Calculated properties

NbCuCo$_4$ (F$\bar{4}$3m, No. 216)
functional: PET-OMat-S (machine-learned potential)
lowest optical phonon at the zone centre (negative if imaginary): 96.20 cm⁻¹

GaAlAs2Sb4 (Cm)
functional: SevenNet-0 (machine-learned potential)
remark: without LO-TO splitting
highest zone-center phonon frequency: 204 cm⁻¹

CsLiSnBr$_4$Cl$_2$ (C2, No. 5)
functional: GGA-PBEsol
remark: without LO-TO splitting
highest zone-center phonon frequency: 291 cm⁻¹

copper germanium telluride (Imm2, No. 44), -2.25% strain along the [001] axis, no transverse cell relaxation
functional: GGA-PBEsol
lowest optical phonon at the zone centre (negative if imaginary): 43.68 cm⁻¹

SnHfSi$_2$O$_8$ (P2/m, No. 10)
functional: PET-OMAD-S+D3(BJ) (machine-learned potential)
volume: 10 Å³ per atom

InGaAl3N5 (R3m), +1.5% biaxial strain in the (0001) plane
functional: PET-OMAD-S (machine-learned potential)
energy relative to the unstrained cell: 6.141 meV/atom
mean in-plane stress, positive in tension: 5.518 GPa

YScC (P2/m, No. 10), +1.6% axial strain in the [010] direction
functional: HISS+SOC
volume: 20 Å³ per atom

MgZnI$_2$ (P6$_3$/mmc, No. 194)
functional: r²SCAN
mean electronic relative permittivity: 3.659
long-wavelength refractive index (mean over directions): 1.913
birefringence (extraordinary less ordinary index): -0.205

Ba2SrIn (P4mm)
functional: HSE
formation energy: -0.2 eV per atom

1T-vanadium diselenide
functional: rVV10
remark: without LO-TO splitting
highest zone-center phonon frequency: 308 cm⁻¹

Li$_2$InAlSe$_3$S (P1, No. 1)
functional: GGA-PBEsol
remark: doubtful
hole mass (harmonic mean over directions): 0.604 m_e

SrAgO2 (P4/mmm)
functional: LDA
formation energy: -1.8 eV per atom

Rb$_3$LaI$_6$ (C2/m, No. 12)
functional: PBEsol+SOC
calculated smallest direct gap: 2.873 eV

alpha-Hg$_3$S$_2$Cl$_2$
functional: MVS
calculated smallest direct gap: 3.071 eV
observed: optical gap = 3.2 eV

GaAl$_3$BAs$_5$ (R3m, No. 160)
functional: PET-OMat-S (machine-learned potential)
remark: without LO-TO splitting
highest zone-center phonon frequency: 619 cm⁻¹

VNb$_2$Rh$_3$ (P4/mmm, No. 123), lattice parameters set to TaNb$_2$Rh$_3$ values
functional: GGA-PBEsol
density of states within about 0.2 eV of the Fermi level: 0.983 states/eV per atom

CuScTe$_2$ (R3m, No. 160)
functional: r²SCAN
formation energy: -0.7 eV per atom

rhombohedral barium titanate (R3m, No. 160)
functional: PET-OMat-S+D3(BJ) (machine-learned potential)
volume: 13 Å³ per atom
observed: volume = 12.84 Å³/atom (diffraction)

MnIrCo4 (F-43m)
functional: r2SCAN+rVV10
net magnetic moment: 2.0 μB per atom

Ga2BP3 (Cmc21)
functional: LC-ωPBE
calculated smallest direct gap: 6.820 eV

Zr$_3$S$_5$Se (Cm, No. 8)
functional: HSE06+D3(BJ)
volume: 22 Å³ per atom

RbKCd2As2 (P4mm)
functional: WC
formation energy: -0.5 eV per atom

W$_2$IrAg (Pmmm, No. 47)
functional: WC
density of states within about 0.2 eV of the Fermi level: 0.545 states/eV per atom
mean Fermi velocity: 4.611 10⁵ m/s

Na2Rh (Fm-3m), at 2 GPa
functional: GGA-PBEsol
volume: 23 Å³ per atom

rock-salt boron phosphide
functional: GGA-PBEsol
volume: 10 Å³ per atom
observed: BP (F-43m): volume = 11.68 Å³/atom (diffraction)

monoclinic HfPbK2Te4 (P2/m), under 1.5 GPa pressure
functional: r²SCAN
lowest optical phonon at the zone centre (negative if imaginary): 39.07 cm⁻¹

CaSrSb (I4/mmm, No. 139)
functional: optB88-vdW
calculated band gap: 0.0 eV

Mg$_4$SiGeO$_8$ (F$\bar{4}$3m, No. 216)
functional: SCAN
formation energy: -2.9 eV per atom

CaZn$_2$GaAl (Imm2, No. 44), lattice parameters set to LaZn$_2$GaAl values
functional: GGA-PBEsol
density of states within about 0.2 eV of the Fermi level: 0.321 states/eV per atom
Drude plasma energy (mean over directions): 5.982 eV
resistivity times mean free path, ρλ (mean over directions): 12.93 10⁻¹⁶ Ω m²

PbSi4C5 (P3m1)
functional: PET-MAD-S 1.6 (machine-learned potential)
bulk modulus: 182 GPa

Ra2ZrSnO6 (Fm-3m), +2% biaxial strain in the (001) plane, other dimensions held
functional: r²SCAN
energy relative to the unstrained cell: 13.16 meV/atom
mean in-plane stress, positive in tension: 6.677 GPa

zinc-blende beryllium telluride
functional: r²SCAN
volume: 23 Å³ per atom